First-principles data

## TiNbMoAl (space group F-43m, No. 216)
LDA (VWN) results
remark: doubtful
D(E) averaged from about 0.2 eV below to about 0.2 eV above E<sub>F</sub>: 0.401 states/eV per atom
mean magnitude of the group velocity on the Fermi surface: 2.111 10⁵ m/s

## InGaS<sub>3</sub> (space group R-3, No. 148), +0.75% [0001] uniaxial strain
PBE results
strain energy E<sub>s</sub>: 0.368 meV per atom
uniaxial stress (tension positive): 0.760 GPa

## PbAs<sub>2</sub>O<sub>6</sub> (space group P-31m, No. 162)
PBE results
theoretical VBM–CBM gap: 2.12 eV

## Pb2TiSnO6 (space group P4/mmm)
WC results
E<sub>f</sub>: -1.93 eV per atom

## rutile HfO<sub>2</sub> (space group P4<sub>2</sub>/mnm, No. 136), P = 6 GPa
PBEsol results
theoretical VBM–CBM gap: 3.97 eV
measured: HfO2 (phase not stated): band gap 6.0 eV (gate oxide)

## α-WB (space group I41/amd), -2% uniaxial strain along [110]
r2SCAN results
lattice parameter along the a axis: 3.104 angstrom
c: 17.03 angstrom
crystal density: 15.76 g/cc
average distance from each atom to its closest neighbor: 2.078 angstrom
smallest first-neighbour distance of boron: 1.876 angstrom
longest B bond length in the first coordination shell: 1.876 angstrom
measured: unstrained WB (tetragonal, I41/amd): density 15730 kg/m³; unstrained WB (α-MoB type, tetragonal, I41/amd): a = 3.115, c = 16.92 Å

## cristobalite-like GeSe<sub>2</sub> (space group I-42d, No. 122)
rev-vdW-DF2 results
V/N: 27.0 Å3/atom

## Al₂YLuO₆ (space group P3̄m1)
SevenNet-0 (machine-learned potential) results
bulk modulus K: 176 GPa

## CdZnO<sub>2</sub> (space group R-3m, No. 166)
PBE results
crystal density: 7.415 g/cc
average distance from each atom to its closest neighbor: 2.234 angstrom
lattice parameter along the a axis: 3.200 angstrom
c: 15.89 angstrom
d<sub>min</sub>(Cd–any atom): 2.361 angstrom

## CuZnAs (space group F-43m, No. 216)
PBEsol results
Poisson's ratio ν<sub>H</sub> in the Hill approximation: 0.421
longitudinal wave velocity of the polycrystalline aggregate: 4.026 km s⁻¹
transverse elastic wave velocity in the polycrystal: 1.487 km s⁻¹
θ<sub>D</sub> from elastic constants: 197.8 K

## SnSi<sub>2</sub> (space group P3m1, No. 156), under biaxial strain of -2.4% in the (0001) plane
GFN1-xTB (tight binding) results
strain energy E<sub>s</sub>: 8.411 meV per atom
⟨σ<sub>∥</sub>⟩ (tension positive): -1.725 GPa

## beta-HgS (space group F-43m)
SCAN results
V/N: 25.7 Å3/atom
measured: volume 25.05 Å³/atom (diffraction)

## SrMgOS (space group R3m, No. 160)
MACE-MPA-0 (machine-learned potential) results
remark: without LO-TO splitting
maximum zone-center phonon frequency (no LO-TO splitting): 352 cm⁻¹

## Al<sub>2</sub>B<sub>2</sub>N<sub>3</sub>As (space group R3m, No. 160), P = 1 GPa
PBE+D3(BJ) results
lattice parameter along the a axis: 2.748 angstrom
c: 36.91 angstrom
crystal density: 3.972 g/cc
average distance from each atom to its closest neighbor: 1.742 angstrom
smallest first-neighbour distance of arsenic: 2.173 angstrom
longest As bond length in the first coordination shell: 2.173 angstrom

## MgZnCl<sub>4</sub> (space group P2/m, No. 10)
PBEsol+D3 results
theoretical minimum direct energy gap: 4.435 eV

## CoAgCu<sub>2</sub> (space group P4/mmm, No. 123), P = 5 GPa
PET-OMat-S (machine-learned potential) results
V/N: 12.7 Å3/atom